Calculations on LiNiO2 in No. 123 (same cell size and shape as LiTiO2) with LDA+U (remark: doubtful) yield a net magnetization of 0.3 μB/atom.
With revPBE, we obtain for Ba2FeO6Zr in No. 225 a net magnetization of 0.4 μB/atom.
With r2SCAN, we obtain for InLi2Ni in No. 216 an average DOS within approximately ±0.2 eV of the Fermi level of 0.449 states/eV per atom and a mean Fermi velocity ⟨v_F⟩ of 7.077 10⁵ m/s.
With r²SCAN+rVV10, we obtain for ReSTe in No. 187 a mean atomic volume of 21 Å^3/atom. In the lab, ReSTe (F-43m) shows a volume of 21.19 Å³/atom (diffraction).
With rev-vdW-DF2, we obtain for ordered ZrSe0.5Te1.5 in No. 156 (-0.5% equibiaxial strain in (0001)) a mean atomic volume of 29 Å^3/atom.
Calculations on chalcopyrite CuGaSe2 in I-42d with PBEsol+D3(BJ) yield a calculated E_g^dir of 0.340 eV. In experiments on it, the band gap is 1.68 eV (bulk).
With LDA, we obtain for β-GaSe in No. 194 a mean atomic volume of 24 Å^3/atom. When GaSe (P63/mmc) is measured, the volume is 24.13 Å³/atom (diffraction).
Calculations on Ru3Si2Y in No. 191 with PW91 yield an average DOS within approximately ±0.2 eV of the Fermi level of 0.899 states/eV per atom.
Calculations on HfZr2SnTe8 in Cm with PBE+D3(BJ) yield an average DOS within approximately ±0.4 eV of the Fermi level of 0.401 states/eV per atom.
With LDA, we obtain for Ge4N4OS in Cm (-2% uniaxial strain along [010]) a cell parameter a of 5.737 Å, a unit-cell edge length b of 9.645 Å, a c-axis length of 5.084 Å, a ρ of 4.659 g/cm3, an average distance from each atom to its closest neighbor of 1.833 Å and a minimum first-shell distance around O of 1.751 Å.
With GW (G0W0 from PBE), we obtain for GaN (ε_biax = +4.5% in the (0001) plane, all other strains zero) a calculated E_g^dir of 1.652 eV. Experiment gives unstrained GaN (wurtzite, P63mc) a band gap of 3.51 eV (2 K).
Calculations on AuFeV6 in No. 200 (+1.2% shear deformation between [110] and [001]) with RPBE yield an average DOS within approximately ±0.2 eV of the Fermi level of 0.991 states/eV per atom.
With r2SCAN, we obtain for GeO4Ti in No. 216 (remark: doubtful) a reciprocal of the direction-averaged inverse hole effective mass of 2.286 m0.
Calculations on Rb2Sn2O3 in R-3m (on the lattice of K2Sn2O3) with PBE yield a reciprocal of the direction-averaged inverse hole effective mass of 0.196 m0.
With r2SCAN, we obtain for O6ThTi2 in No. 15 (uniaxial [010] strain of -1%) (remark: without LO-TO splitting) a highest optical phonon frequency at Γ of 734 1/cm. When unstrained O6ThTi2 (brannerite (monoclinic), C2/m) is measured, the highest zone-centre phonon is 765 cm⁻¹ (ceramic, Raman spectroscopy).
Calculations on ordered Ge0.5Si2.5C in No. 160 (-1% equibiaxial strain in (0001)) with PBEsol yield a mean atomic volume of 14 Å^3/atom.
With r2SCAN, we obtain for Rb2CaMnF6 in P4/mmm a net magnetization of 0.0 μB/atom.
With r2SCAN, we obtain for N5Sc4Y in No. 71 (-0.8% equibiaxial strain in (001)) an elastic strain energy of 2.452 meV per atom and an average in-plane stress (σ_xx + σ_yy)/2 (tensile > 0) of -3.767 GPa.
Calculations on Cu2Mg in No. 139 (uniaxial [100] strain of +1.5%) with PBE yield a ρ of 5.820 g/cm3, an average distance from each atom to its closest neighbor of 2.593 Å, a minimum first-shell distance around Cu of 2.526 Å and a strain averaged over the two transverse directions of -0.792 %. As measured, unstrained Cu2Mg (Fd-3m) has a density of 5.76 g/cm³ (single crystal, 298 K).
With r2SCAN, we obtain for ordered Cd0.2Zn0.8S in No. 160 (same cell size and shape as CdZn4Se5) a calculated energy band gap of 1.7 eV. Experimentally, Cd0.2Zn0.8S (alloy, F-43m) has a band gap of 3.25 eV (film, 190 nm, optical absorption).
With HSE06@PBE, we obtain for BaSrZr2O6 in Pmm2 (-2% uniaxial strain along [100]) a calculated E_g^dir of 5.551 eV.
With GFN1-xTB (tight binding), we obtain for N5NbTi4 in No. 87 (+3% equibiaxial strain in (001)) a mean atomic volume of 9 Å^3/atom.
Calculations on BiBrO in No. 62 (+2.25% equibiaxial strain in (001)) with PET-OMat-S (machine-learned potential) yield an elastic strain energy of 4.382 meV per atom and an average in-plane stress (σ_xx + σ_yy)/2 (tensile > 0) of 1.239 GPa.
Calculations on In2LiPd in No. 225 with LAK yield a mean atomic volume of 19 Å^3/atom.
With PBE, we obtain for ordered Al0.5Ga0.5CuO2 in No. 164 a calculated energy band gap of 1.3 eV. In experiments on Al0.5Ga0.5CuO2 (alloy, R-3m), the band gap is 2.84 eV (optical absorption).
Calculations on Hf6FeGa2 in P-62m with PET-OMat-S (machine-learned potential) yield a formation energy of -0.3 eV atom⁻¹.
Calculations on ordered Hg0.5Zn0.5Se0.5Te0.5 in No. 160 (uniaxial [11-20] strain of -1%) with PET-OMAD-S+D3(BJ) (machine-learned potential) yield an elastic strain energy of 0.446 meV per atom and a longitudinal stress in uniaxial tension (+) or compression (−) of -0.511 GPa.
With GFN1-xTB (tight binding), we obtain for As3Ga5InP3 in No. 6 (uniaxial [100] strain of -1.5%) a mean atomic volume of 23 Å^3/atom.
Calculations on Al3Hg in No. 187 with WC yield a calculated energy band gap of 0.0 eV.
Calculations on CSc3Sn in No. 221 with PBE yield an average DOS within approximately ±0.2 eV of the Fermi level of 0.487 states/eV per atom.
With r2SCAN, we obtain for CsF7Rb2V in No. 127 a net magnetization of 0.1 μB/atom.
Calculations on CNbTa in No. 156 with WC yield a mean atomic volume of 14 Å^3/atom.